At the TPSS level, Ni3Ag3GaBi in Pmm2 (at 10 GPa) shows a density of states within about 0.2 eV of the Fermi level of 0.558 states/eV per atom.
At the DFT (r2SCAN) level, α-WC shows a density of states within about 0.2 eV of the Fermi level of 0.151 states/eV per atom and a mean Fermi velocity of 5.427 10⁵ m/s.
At the DFT (PBEsol) level, ordered Hf0.5Ti0.5B in P21/m (biaxial ε∥ = -1%, (001) plane) shows a density of states within about 0.2 eV of the Fermi level of 0.506 states/eV per atom.
At the DFT (PBE) level, Zr2TiNiSi4 in Pm (-4.5% biaxial (100) strain at constant perpendicular cell length) shows a density of states within about 0.2 eV of the Fermi level of 0.471 states/eV per atom, an energy relative to the unstrained cell of 71.17 meV/atom and a mean in-plane stress, positive in tension of -18.03 GPa.
When W (Im-3m) is measured, the shear modulus is 150 GPa (soft), the Young's modulus is 410 GPa (bcc), the C11 is 501 GPa (bcc, single crystal, 298 K) and the C12 is 204.4 GPa (single crystal, 300 K). According to DFT (PBEsol), W in Im-3m has a density of states within about 0.2 eV of the Fermi level of 0.462 states/eV per atom, a mean Fermi velocity of 8.222 10⁵ m/s, a shear modulus (Hill average) of 157.8 GPa, a Young's modulus (Hill average) of 407.6 GPa, an elastic constant C11 of 548.9 GPa and an elastic constant C12 of 213.9 GPa.
At the DFT (PBEsol) level, TaWGe2Si2 in C2/m (remark: doubtful: the k-mesh, or the interpolation on it, may be too coarse) shows a density of states within about 0.2 eV of the Fermi level of 0.257 states/eV per atom.
At the MS2 level, MoRhCo2 in P3m1 shows a density of states within about 0.2 eV of the Fermi level of 0.866 states/eV per atom, a mean Fermi velocity of 3.308 10⁵ m/s, a spin polarisation near the Fermi level of -36.97 % and a largest spin moment on one atom of 1.885 μB.
According to PW91, TiTaWMo in Cmm2 (-0.8% biaxial strain in the (010) plane) has a density of states within about 0.2 eV of the Fermi level of 1.015 states/eV per atom.
According to DFT (PBEsol), NaHg2 in P6/mmm has a density of states within about 0.2 eV of the Fermi level of 0.320 states/eV per atom, a Drude plasma energy (mean over directions) of 6.669 eV, a Drude plasma energy (in the basal plane) of 5.907 eV, a Drude plasma energy (along c) of 7.978 eV, a resistivity times mean free path, ρλ (mean over directions) of 12.97 10⁻¹⁶ Ω m² and a resistivity times mean free path, ρλ (in the basal plane) of 15.48 10⁻¹⁶ Ω m².
According to DFT (LDA), Hf6BiSb in P-6m2 (remark: doubtful: the average over energy may be far from the value at the Fermi level itself, and can even change the other way) has a density of states within about 0.2 eV of the Fermi level of 1.218 states/eV per atom.
At the DFT (PBE) level, Mo3IrCuAl3 in P3m1 (biaxial ε∥ = +2%, (0001) plane) shows a density of states within about 0.2 eV of the Fermi level of 0.540 states/eV per atom, an energy relative to the unstrained cell of 12.11 meV/atom and a mean in-plane stress, positive in tension of 5.828 GPa.
According to DFT (r2SCAN), ReRu3 in P63/mmc has a density of states within about 0.2 eV of the Fermi level of 0.617 states/eV per atom.
At the PW91 level, a two-dimensional crystal of HfWS2Se2 (fixed HfZrS2Se2 cell) shows a density of states within about 0.2 eV of the Fermi level of 0.762 states/eV per atom.
At the WC level, Li6CuGa in P-6m2 shows a density of states within about 0.2 eV of the Fermi level of 0.375 states/eV per atom.
At the r²SCAN+rVV10 level, AlBNAs in Pmm2 (fixed AlBNP cell) shows a density of states within about 0.2 eV of the Fermi level of 0.141 states/eV per atom.
According to DFT (PBE), TaMo4 in Fmmm has a density of states within about 0.2 eV of the Fermi level of 0.544 states/eV per atom.
According to DFT (PBE), Nb3TaCN3 in Pmm2 has a density of states within about 0.2 eV of the Fermi level of 0.478 states/eV per atom.
At the DFT (LDA) level, VCoSi in P-62m (fixed TiCoSi cell) shows a density of states within about 0.2 eV of the Fermi level of 1.242 states/eV per atom, a spin polarisation near the Fermi level of 14.70 % and a largest spin moment on one atom of 0.312 μB.
According to WC, ordered Ta0.5Nb0.5Re in P2/m has a density of states within about 0.2 eV of the Fermi level of 0.557 states/eV per atom and a mean Fermi velocity of 6.290 10⁵ m/s.
According to r²SCAN+rVV10, ZrNbO4 in P-4m2 has a density of states within about 0.2 eV of the Fermi level of 0.641 states/eV per atom.
At the DFT (PBE) level, rock-salt LaSb in Fm-3m (-2% biaxial strain in the (001) plane) shows a density of states within about 0.2 eV of the Fermi level of 0.145 states/eV per atom, an energy relative to the unstrained cell of 13.11 meV/atom and a mean in-plane stress, positive in tension of -3.134 GPa.
At the DFT (PBEsol) level, a two-dimensional crystal of SbTe2 (fixed CoTe2 cell) shows a density of states within about 0.2 eV of the Fermi level of 0.495 states/eV per atom.
According to optB88-vdW, WPt in P4/mmm (-4.5% uniaxial strain along [110]) has a density of states within about 0.2 eV of the Fermi level of 0.701 states/eV per atom, a mean Fermi velocity of 4.682 10⁵ m/s, an energy relative to the unstrained cell of 19.22 meV/atom and a uniaxial stress, positive in tension of -8.146 GPa.
According to DFT (PBEsol), MnFe2Ni in C2/m (biaxial ε∥ = +2%, (001) plane) (remark: doubtful) has a density of states within about 0.2 eV of the Fermi level of 1.464 states/eV per atom, a mean Fermi velocity of 2.381 10⁵ m/s, a spin polarisation near the Fermi level of -10.96 %, a largest spin moment on one atom of 1.665 μB, an energy relative to the unstrained cell of 6.625 meV/atom and a mean in-plane stress, positive in tension of 5.077 GPa.
At the DFT (r2SCAN) level, ZnSbBiO in P4/nmm (at 3 GPa) shows a density of states within about 0.2 eV of the Fermi level of 0.265 states/eV per atom.
According to DFT (r2SCAN), PtCoO2 in R-3m ([11-20] axis strained uniaxially by -3%) has a density of states within about 0.2 eV of the Fermi level of 0.136 states/eV per atom and a uniaxial stress, positive in tension of -9.899 GPa.
According to DFT (PBE), Cs2CuF6 in Fm-3m (-3% strain along [111], no Poisson relaxation) has a density of states within about 0.2 eV of the Fermi level of 0.600 states/eV per atom, a spin polarisation near the Fermi level of 99.99 %, a largest spin moment on one atom of 0.483 μB, an energy relative to the unstrained cell of 1.928 meV/atom and a uniaxial stress, positive in tension of -0.833 GPa.
At the DFT (PBEsol) level, Pb4CI4 in I4/mmm shows a density of states within about 0.2 eV of the Fermi level of 0.286 states/eV per atom.
Measurements on Ba (Im-3m) find a shear modulus of 4.84 GPa, a Young's modulus of 12.9 GPa (bcc), a C11 of 12.6 GPa (single crystal), a C12 of 8 GPa (single crystal) and a C44 of 9.5 GPa (300 K, inelastic neutron scattering). At the DFT (PBE) level, Ba in Im-3m shows a density of states within about 0.2 eV of the Fermi level of 1.281 states/eV per atom, a shear modulus (Hill average) of 5.77 GPa, a Young's modulus (Hill average) of 14.22 GPa, an elastic constant C11 of 11.97 GPa, an elastic constant C12 of 7.29 GPa and an elastic constant C44 of 10.39 GPa.
At the DFT (LDA) level, TiWCN in R3m shows a density of states within about 0.2 eV of the Fermi level of 0.337 states/eV per atom and a mean Fermi velocity of 6.281 10⁵ m/s.
According to DFT (r2SCAN), SnPt2Se6 in P-3m1 ([0001] axis strained uniaxially by +3%) has a density of states within about 0.2 eV of the Fermi level of 0.117 states/eV per atom.
According to DFT (LDA), famatinite (Cu3SbS4) (biaxial ε∥ = -0.75%, (001) plane) (remark: doubtful) has a density of states within about 0.2 eV of the Fermi level of 0.255 states/eV per atom.